First-principles data

Crystal & Space group & Case & experiment & Theory & Remark & Result \\
\hline
HgSiNP & P3m1, No. 156 & -1.5% uniaxial strain parallel to [11-20] & - & PBE & doubtful: the gap is so narrow that the bands may be crossed or inverted & calculated band gap 0.0 eV \\
RbAgF3 & Pm-3m, No. 221 & initial space group Cmmm & RbAgF3 (I4/mcm): volume 16.94 Å³/atom (diffraction) & LDA & - & volume 15 Å³ per atom \\
ordered Ge0.25Si0.75O2 & C2/m, No. 12 & +1% uniaxial strain parallel to [001] & - & rigid-ion Morse (force field) & - & energy relative to the unstrained cell 0.919 meV/atom; uniaxial stress, positive in tension 3.358 GPa \\
In2AlNP2 & P3m1 & at 4.5 GPa & - & PBE & - & calculated band gap 0.0 eV \\
AlB2-type tantalum diboride & P6/mmm, No. 191 & shear strain of +1.12% between the [11-20] and [1-100] directions & - & PBE & - & density of states within about 0.2 eV of the Fermi level 0.342 states/eV per atom; mean Fermi velocity 8.562 10⁵ m/s; energy relative to the unstrained cell 0.832 meV/atom; shear stress 2.513 GPa \\
ordered Sn0.25Si0.75 & P3m1, No. 156 & - & - & GFN1-xTB (tight binding) & without LO-TO splitting & highest zone-center phonon 448 cm⁻¹ \\
LaPb2NbO6 & Amm2 & - & - & MACE-MPA-0 (machine-learned potential) & - & formation energy -2.3 eV per atom \\
Rh2Al5 & P6_3/mmc, No. 194 & - & - & PBEsol & - & volume 15 Å³ per atom \\
HfSeTe & P6_3mc, No. 186 & - & - & r2SCAN+D3(BJ) & - & calculated band gap 0.3 eV \\
LaCoPtSi2 & I-4m2 & - & - & r2SCAN & doubtful: it includes the strain energy of another functional's geometry & formation energy -0.9 eV per atom \\
tetragonal platinum monosulfide & - & +1% (001) biaxial strain & - & PBEsol & - & energy relative to the unstrained cell 1.736 meV/atom; mean in-plane stress, positive in tension 1.575 GPa \\
ordered AlAs0.5Sb0.5 & R3m, No. 160 & - & - & PBEsol & without LO-TO splitting & highest zone-center phonon 359 cm⁻¹ \\